Calculated properties

crystal	space group	case	method	bulk elastic modulus [GPa]	observed
terbium tetraboride	P4/mbm, tetragonal	spin polarization neglected	PBE	180	TbB4 (P4/mbm): bulk modulus = 176.1 GPa (powder, 295 K, diamond-cell XRD to 10 GPa)
LiGdGa	P-62m	-	r2SCAN	49	-
LiIr3	P63/mmc	-	r2SCAN	206	-
NaTlS	R$\bar{3}$m, rhombohedral	-	r2SCAN+rVV10	27	-
K2Ti2O5	C2/m	-	r2SCAN+rVV10	71	-
barium metaborate	C2/c, monoclinic	-	r2SCAN+rVV10	67	BaB2O4 (phase not stated): bulk modulus = 60.6 GPa
VMnRhGa	I$\bar{4}$m2, tetragonal	-	r2SCAN	150	-
Eu$_{2}$Ga$_{3}$Si	P6/mmm, hexagonal	-	r2SCAN	58	-
KAcFe2O6	Fm-3m	-	r2SCAN+U	165	-
CuNiF$_{4}$	P2$_{1}$/c, monoclinic	-	r2SCAN	123	-
Th$_{2}$CuGa$_{6}$	Fm$\bar{3}$m, cubic	-	r2SCAN	96	-
RbAuF$_{3}$	Pm$\bar{3}$m, cubic	-	r2SCAN	70	-
Ti2ReB2	P4/mbm	-	PBE	253	-
CeScPSe	R3m	-	PBE	75	-
quadruple perovskite CaCu3Mn4O12	Im-3	-	r2SCAN	232	-
Be$_{3}$Sc$_{2}$O$_{3}$(BO$_{3}$)$_{2}$	P3, trigonal	-	r2SCAN	162	-